With DFT (r2SCAN), we obtain for Au in Fm-3m an elastic stiffness coefficient c44 of 26.54 GPa, a Hill-averaged Poisson ratio of 0.442, a polycrystalline P-wave velocity of 3.109 km s⁻¹, a polycrystalline transverse sound velocity of 1.004 km s⁻¹ and an elastic-constant Debye temperature TD of 130.8 K. In the lab, Au (Fm-3m) shows a C44 of 42 GPa (fcc, 298 K), a Poisson's ratio of 0.42 (fcc, as drawn), a longitudinal speed of sound of 3.24 km/s (polycrystal, 295 K), a transverse speed of sound of 1200 m/s, or 1.2 km/s (293 K, hard-drawn) and a Debye temperature of 165 K (compiled low-temperature limit).